Computed values

DFT-LDA gives Li2OsFeN6 (R-3) (at 16 GPa) a net moment of 0.00 μB/atom. r2SCAN meta-GGA predicts that InLiO (C2/m) has a lattice constant a of 6.344 Å, a lattice constant b of 7.217 Å, a lattice constant c of 8.577 Å, a density of 4.662 g/cm³, a mean distance to the nearest neighbour of 2.014 Å and a β of the conventional cell of 91.69 °. PBE+D3(BJ) predicts that ordered GaSe0.75S0.25 (R3m) has a lattice constant a of 3.729 Å, a lattice constant c of 47.10 Å, a density of 4.813 g/cm³, a mean distance to the nearest neighbour of 2.436 Å, a shortest distance from Se to its first shell of neighbours of 2.463 Å and a longest distance from Se to its first shell of neighbours of 2.464 Å. DFT-LDA predicts that Hf2ZrMoO8 (Amm2) (remark: doubtful: it includes the strain energy of another functional's geometry) has an energy of formation of -3.35 eV/atom. r²SCAN+D3(BJ) gives trigonal selenium (P3221) (+1% biaxial strain in the (0001) plane, other dimensions held) an energy relative to the unstrained cell of 0.310 meV/atom and a mean in-plane stress, positive in tension of 0.264 GPa. r2SCAN meta-GGA predicts that K2AuF4 (C2/m) (remark: doubtful: it includes the strain energy of another functional's geometry) has an energy of formation of -2.07 eV/atom. SevenNet-0+D3(BJ) (machine-learned potential) gives MoSTe (P-3m1) a volume of 20.0 Å³/atom. rev-vdW-DF2 gives ZrH4 (C2/c) a density of 0.326 g/cm³, a mean distance to the nearest neighbour of 1.852 Å, a lattice constant a of 15.17 Å, a lattice constant b of 8.110 Å, a lattice constant c of 16.75 Å and a β of the conventional cell of 109.7 °. PET-OMAD-S (machine-learned potential) predicts that TiNbN2 (C2/m) (-1.6% uniaxial strain along [100]) has a volume of 9.9 Å³/atom. TPSS predicts that LuGaO3 (P63/mmc) (+1% biaxial strain in the (0001) plane) (remark: doubtful) has a volume of 12.1 Å³/atom. r2SCAN meta-GGA gives W (tungsten) a volume of 15.7 Å³/atom. As measured, it has a volume of 15.85 Å³/atom (diffraction). DFT-LDA gives ordered GeS0.25Se0.75 (P-1) a mean electron mass of 0.24 m_e.